With HSE06 hybrid DFT, we obtain for Zr₄PdZn in P4/mmm, tetragonal a compression modulus of 113 GPa.
Calculations on Zr₆ScGa₂C₃ in C2/m, monoclinic with DFT (PBEsol) yield a compression modulus of 114 GPa.
Calculations on MgGeTe₂ in R3̄m, rhombohedral with PET-OMat-S (machine-learned potential) yield a compression modulus of 47 GPa.
Calculations on Na₂LiVS₂Se₂ in P2, monoclinic with DFT (PBEsol) yield a compression modulus of 9 GPa.
Calculations on LiAgSO₄ in I4̄, tetragonal with MACE-MPA-0 (machine-learned potential) yield a compression modulus of 40 GPa.
Calculations on AgPdIn2Bi2 in F222 with PET-MAD-S 1.6 (machine-learned potential) yield a compression modulus of 62 GPa.
Calculations on PbTe in P63/mmc with DFT (PBEsol) yield a compression modulus of 43 GPa. As measured, PbTe (Fm-3m) has a bulk modulus of 41.1 GPa (single crystal, 303.2 K, from single-crystal elastic constants).
Calculations on CaNiC in P4₂/mmc, tetragonal with r2SCAN meta-GGA yield a compression modulus of 102 GPa.
Calculations on CoPdSi in F4̄3m, cubic with r2SCAN meta-GGA yield a compression modulus of 192 GPa.
With DFT (PBEsol), we obtain for Cu₂CdPbS₂Se₂ in Fmm2, orthorhombic a compression modulus of 63 GPa.
Calculations on CaPtP in P63/mmc with PET-OMat-S (machine-learned potential) yield a compression modulus of 89 GPa.
Calculations on HfNbAg in P4/nmm with PET-OMat-S (machine-learned potential) yield a compression modulus of 124 GPa.
Calculations on Mo₆BGe₂ in P3̄1m, trigonal with PET-MAD-S 1.6 (machine-learned potential) yield a compression modulus of 143 GPa.
Calculations on HfSeH₂ in R3̄m, rhombohedral with rVV10 yield a compression modulus of 57 GPa.
Calculations on FeSi in Pm-3m (at 6 GPa) with DFT (PBEsol) yield a compression modulus of 288 GPa. Measurements on FeSi (Pm-3m) find a bulk modulus of 225 GPa (powder, experimental equation of state to 67 GPa).
Calculations on ordered InP₀.₂₅Sb₀.₇₅ in R3m, rhombohedral with DFT (PBEsol) yield a compression modulus of 47 GPa.
Calculations on BaMgCu in P4/nmm with DFT (PBEsol) yield a compression modulus of 19 GPa.
With PET-OMAD-S+D3(BJ) (machine-learned potential), we obtain for ordered Cd₀.₄Hg₀.₆S₀.₄Te₀.₆ in R3m, rhombohedral a compression modulus of 50 GPa.
With SevenNet-l3i5 (machine-learned potential), we obtain for BaPdGa in P-6m2 a compression modulus of 44 GPa.
With SevenNet-l3i5 (machine-learned potential), we obtain for MgZr2Al in P4/mmm a compression modulus of 82 GPa.
With DFT (PBEsol), we obtain for ordered Hf₀.₅Zr₀.₅RuBi in P4̄m2, tetragonal a compression modulus of 138 GPa.
Calculations on ordered Sn₂CdSe₀.₅Te₂.₅ in P3m1, trigonal with DFT (PBEsol) yield a compression modulus of 51 GPa.
With DFT (PBEsol), we obtain for WCuAl₂ in I4/mmm, tetragonal a compression modulus of 168 GPa.
With PET-OMat-S (machine-learned potential), we obtain for TiWAl in Cmcm, orthorhombic a compression modulus of 164 GPa.
With DFT-LDA, we obtain for WMo2Pt in P4/mmm a compression modulus of 314 GPa.
Calculations on VNO in P21/c with DFT (PBEsol) yield a compression modulus of 256 GPa.
Calculations on HfFeIrGa in F-43m with DFT (PBEsol) yield a compression modulus of 220 GPa.
With DFT (PBEsol), we obtain for Nb4CN3 in P2/m a compression modulus of 334 GPa.
With DFT (PBEsol), we obtain for Pd₆Ag₃AuSn₂ in Cm, monoclinic a compression modulus of 157 GPa.
With DFT-LDA, we obtain for YTaO₄ (yttrium tantalate) in I4̄m2, tetragonal a compression modulus of 181 GPa.
Calculations on SrSbBiO₆ in P312, trigonal with DFT (PBEsol) yield a compression modulus of 88 GPa.
Calculations on Ba₂NbSnO₆ in Fm3̄m, cubic with MACE-MPA-0 (machine-learned potential) yield a compression modulus of 83 GPa.